{"compound": "AgTl2AsSe4", "space_group": "P1", "system": "Pb substituting for Ag, 1 in 4", "method": "r2SCAN+rVV10", "substitutional energy [eV]": -0.02}
{"compound": "AgIrMoW", "space_group": "Pmma", "system": "(001) facet, 9.8-Å-thick slab", "method": "DFT-r2SCAN", "vacuum work function [eV]": 4.21}
{"compound": "Na2ScCrSe4", "space_group": "P2/m", "system": "neutral Na vacancy (site 2 of 2), 32-atom cell", "method": "DFT-r2SCAN", "average outward displacement of the defect's nearest neighbors [angstrom]": -0.011, "largest displacement of a host atom [angstrom]": 0.104}
{"compound": "TiSi2", "space_group": "C2/c", "method": "DFT-r2SCAN", "lattice parameter a [angstrom]": 3.528, "b-axis length [angstrom]": 13.53, "unit-cell parameter c [angstrom]": 3.565}
{"compound": "CaCu2Si", "space_group": "R-3m", "method": "r2SCAN+rVV10", "DOS within ~0.2 eV of E_F [states/eV per atom]": 0.319, "⟨v_F⟩ [10⁵ m/s]": 7.114}
{"compound": "Pd3Tl2Se4", "space_group": "Fmmm", "system": "Tl-site In, sublattice concentration 1/8", "method": "DFT-PBEsol", "substitutional energy [eV]": 0.27}
{"compound": "Ti2Co6B", "space_group": "Fm-3m", "method": "DFT-PBEsol", "softest optical mode frequency at q = 0 (negative if unstable) [cm-1]": 159.0}
{"compound": "Ge2SSe", "space_group": "Pmc21", "system": "sheet, 4-layer", "method": "PBE0@PBE", "theoretical smallest valence-to-conduction band gap at the same k-point [eV]": 1.932, "experiment": "bulk Ge2SSe (alloy, Pnma): smallest direct gap = 1.38 eV (polarised absorption and photoreflectance)"}
{"compound": "Pd8AgGa2", "space_group": "C2/m", "system": "(110) surface, 7.6 Å film", "method": "PET-OMAD-S (machine-learned potential)", "surface formation energy [J/m2]": 1.66}
{"compound": "Sc2AsTe", "space_group": "R-3m", "system": "Te-site Cl, sublattice concentration 1/7", "method": "DFT-HSE06", "remark": "doubtful: it includes the strain energy of another functional's geometry", "substitutional energy [eV]": 0.19}
{"compound": "AsSeCl", "space_group": "P3m1", "method": "DFT (LDA)", "directionally averaged hole effective mass (harmonic mean) [m0]": 0.711}
{"compound": "InZnCa", "space_group": "P-62m", "system": "(10-10) facet, 12.6-Å-thick slab", "method": "DFT-HSE06", "DOS within ~0.2 eV of E_F [states/eV per atom]": 0.393}
{"compound": "β-KBH4", "system": "(100) facet, 4.6-Å-thick slab", "method": "SG4", "theoretical smallest valence-to-conduction band gap at the same k-point [eV]": 5.488}
{"compound": "Al6CuNi4Rh", "space_group": "Amm2", "system": "neutral H at an interstitial site, 24-atom supercell, elemental reference states", "method": "r2SCAN+rVV10", "ΔE_f [eV]": 0.80}
{"compound": "PtLa6Se5", "space_group": "C2/m", "method": "DFT-r2SCAN", "ΔH_f [eV per atom]": -2.10}
{"compound": "Nb2PdS2Se4", "space_group": "C2/m", "method": "rVV10", "volume per atom [Å³/atom]": 21.8}